Computed values

| Formula | Space group | System | experiment | Method | Remark | Result |
|---|---|---|---|---|---|---|
| Pd3Zn | Pm-3m, cubic | under biaxial strain of +1.5% in the (001) plane | - | PBEsol | - | near-Fermi-level density of states (DOS, window half-width ≈ 0.2 eV) 1.023 states/eV per atom; average vF 3.570 10⁵ m/s; E_strained − E_unstrained 2.102 meV per atom; mean in-plane stress σ∥ (positive = tensile) 1.295 GPa |
| SiC | I212121 | -0.5% biaxial strain in the (001) plane | unstrained SiC (R3m): volume 10.35 Å³/atom (diffraction) | vdW-DF3-opt2 | - | volume per atom 11 A^3/atom |
| Zr2TiHfN4 | I4/mmm, tetragonal | - | - | PBEsol | - | E_form -1.9 eV per atom |
| chalcopyrite MgGeAs2 | - | - | - | r²SCAN | - | calculated minimum direct band gap 1.193 eV |
| YTeBr | Pmmn, orthorhombic | - | - | HSE06+D3 | - | unit cell dimension a 4.222 Å; lattice parameter b 6.079 Å; lattice constant c 8.269 Å; ρ 4.639 g/cm3; mean NN distance 2.887 Å; minimum first-shell coordination distance d_min of Y 2.808 Å |
| CsNa2LaBr6 | R3, rhombohedral | - | - | PET-OMat-S (machine-learned potential) | without LO-TO splitting | highest optical phonon frequency at Γ 166 cm⁻¹ |
| InGa2AlSb4 | I-4, tetragonal | - | - | PBEsol | without LO-TO splitting | highest optical phonon frequency at Γ 298 cm⁻¹ |
| ScRuNiAl | F-43m, cubic | - | - | r²SCAN+rVV10 | - | volume per atom 14 A^3/atom |